First-principles data

tetragonal S2Si (space group I-42d) was studied in PBE+D3(BJ), where its volume equals 21.0 Å^3/atom. As measured, S2Si (I-42d) has a volume of 21.34 Å³/atom (diffraction).
rock salt OSr (at 6 GPa) was studied in PET-OMAD-S (machine-learned potential), where its volume equals 15.8 Å^3/atom. As measured, OSr (Fm-3m) at ambient pressure has a volume of 17.19 Å³/atom (298 K, diffraction).
antifluorite K2Se (space group Fm-3m) was studied in DFT-PBE, where its volume equals 38.8 Å^3/atom. Experiment gives it a volume of 37.69 Å³/atom (diffraction).
gamma-CuTi-type AgZr was studied in DFT-PBEsol, where its volume equals 19.4 Å^3/atom. When AgZr (P4/nmm) is measured, the volume is 19.85 Å³/atom (diffraction).
rutile-type O2Si (uniaxial strain ε = +2% along [100]) was studied in DFT-PBEsol, where its volume equals 7.9 Å^3/atom. As measured, unstrained O2Si (P42/mnm) has a volume of 7.75 Å³/atom (diffraction).
Within DFT-PBEsol, full-Heusler HfNi2Sn (space group Fm-3m) is found to have a volume of 14.8 Å^3/atom. In experiments on HfNi2Sn (Fm-3m), the volume is 15.19 Å³/atom (diffraction).
γ-TiAl (space group P4/mmm) was studied in DFT (LDA), where its volume equals 15.4 Å^3/atom.
Within GFN1-xTB (tight binding), zinc-blende BP (space group F-43m) (+2.4% biaxial strain in the (001) plane) is found to have a volume of 12.4 Å^3/atom. Experimentally, unstrained BP (F-43m) has a volume of 11.68 Å³/atom (diffraction).
trigonal Be2MgN2 (space group P-3m1) (at 3 GPa) was studied in PET-MAD-S 1.6 (machine-learned potential), where its volume equals 7.4 Å^3/atom. Experimentally, Be2MgN2 (P-3m1) at ambient pressure has a volume of 7.70 Å³/atom (diffraction).
antifluorite Na2S (+2% isotropic strain within the (001) plane) was studied in rVV10, where its volume equals 23.7 Å^3/atom. Measurements on unstrained Na2S (Fm-3m) find a volume of 23.39 Å³/atom (diffraction).
Within PBE+D3(BJ), cubic F2Sr (space group Fm-3m) is found to have a volume of 16.7 Å^3/atom. When it is measured, the volume is 16.26 Å³/atom (diffraction).
Within MACE-MPA-0 (machine-learned potential), cubic F2Hg (uniaxial strain ε = -0.8% along [111]) is found to have a volume of 15.2 Å^3/atom. When unstrained F2Hg (Fm-3m) is measured, the volume is 14.17 Å³/atom (diffraction).
cubic Ru3Zr (space group Pm-3m) was studied in PET-OMat-S (machine-learned potential), where its volume equals 15.5 Å^3/atom.
zinc-blende ZnSe (space group F-43m) (at 2 GPa) was studied in DFT-PBE, where its volume equals 22.8 Å^3/atom. Experiment gives ZnSe (F-43m) at ambient pressure a volume of 22.76 Å³/atom (diffraction).
B2 CoGa (space group Pm-3m) was studied in DFT-r2SCAN, where its volume equals 11.5 Å^3/atom. Experimentally, it has a volume of 11.98 Å³/atom (diffraction).
hcp Re (space group P63/mmc) (at 6 GPa) was studied in LAK, where its volume equals 14.8 Å^3/atom. Measurements on Re (P63/mmc) at ambient pressure find a volume of 14.71 Å³/atom (diffraction).
C54-Si2Ti was studied in DFT (LDA), where its volume equals 13.5 Å^3/atom. In the lab, Si2Ti (Fddd) shows a volume of 14.14 Å³/atom (diffraction).
trigonal CdMg2N2 (space group P-3m1) was studied in MS2, where its volume equals 12.6 Å^3/atom.
2H-CSi (uniaxial strain ε = +1.2% along [0001]) was studied in DFT-PBEsol, where its volume equals 10.5 Å^3/atom. When unstrained CSi (P63mc) is measured, the volume is 10.34 Å³/atom (diffraction).
tetragonal C4NbTaTi2 (space group P4/mmm) was studied in DFT-r2SCAN, where its volume equals 10.7 Å^3/atom.
Within PET-OMat-S (machine-learned potential), tetragonal Al2BP3 (space group I-4m2) is found to have a volume of 17.6 Å^3/atom.
Within EAM (force field), CoCuAl3 (space group P3m1) is found to have a volume of 15.7 Å^3/atom.
rock salt BrCs was studied in DFT-PBEsol, where its volume equals 46.4 Å^3/atom.
Within PET-OMAD-S (machine-learned potential), rhombohedral AlBP2 (space group R3m) is found to have a volume of 15.8 Å^3/atom.